PBEsol gives C15 Mo2Zr (Fd-3m) (-0.8% uniaxial strain along [110]) an atomic volume of 18 Å³ per atom. When unstrained Mo2Zr (Fd-3m) is measured, the volume is 18.36 Å³/atom (diffraction).
MEAM (force field) predicts that Co2FeMn (Imm2) (-2.4% biaxial strain in the (001) plane) has an atomic volume of 11 Å³ per atom.
LDA predicts that Ge2SbScTe5 (P3m1) has an atomic volume of 28 Å³ per atom.
PBEsol gives Au2AgSn (Amm2) an atomic volume of 18 Å³ per atom.
PBEsol predicts that GeTe (P63mc) has an atomic volume of 33 Å³ per atom. As measured, GeTe (Fm-3m) has a volume of 27.27 Å³/atom (diffraction).
MACE-MPA-0 (machine-learned potential) predicts that CdNa (Pmmn) (remark: doubtful: it relaxed to a cell whose proportions differ from the given one's by over 8%) has an atomic volume of 27 Å³ per atom.
LDA predicts that MnCrGa2 (Fm-3m) has an atomic volume of 12 Å³ per atom.
PBE predicts that TlSe (Pm-3m) has an atomic volume of 26 Å³ per atom. As measured, TlSe (I4/mcm) has a volume of 28.02 Å³/atom (diffraction).